{"formula": "NaAuO", "sg": "Cmme", "xc": "PBEsol", "CBM effective mass [mₑ]": 0.89}
{"formula": "LaScTaNbO8", "sg": "Cm", "case": "1/1 SL", "xc": "r2SCAN+D3(BJ)-ATM", "remark": "doubtful", "CBM effective mass [mₑ]": 1.60}
{"formula": "YScO3", "sg": "P6_3/mmc", "xc": "PW91", "CBM effective mass [mₑ]": 0.92}
{"formula": "MgCdGe2As4", "sg": "I-4", "case": "1/1 SL", "xc": "SCAN", "CBM effective mass [mₑ]": 0.05}
{"formula": "Cu2ScGaO4", "sg": "P-3m1", "case": "1 + 1 superlattice", "xc": "LDA+U", "CBM effective mass [mₑ]": 0.45}
{"formula": "SrTiO3", "sg": "P4mm", "xc": "PBE", "CBM effective mass [mₑ]": 0.61, "experimental value": "SrTiO3 (Pm-3m): electron mass 1.5 mₑ (a cyclotron mass, at a low temperature, by quantum oscillations, on electron-doped single crystals)"}
{"formula": "MgCdZn2O4", "sg": "Pm", "case": "1/1 SL", "xc": "mBJ", "CBM effective mass [mₑ]": 0.36}
{"formula": "GeS2", "sg": "Ibam", "xc": "LDA", "CBM effective mass [mₑ]": 0.52}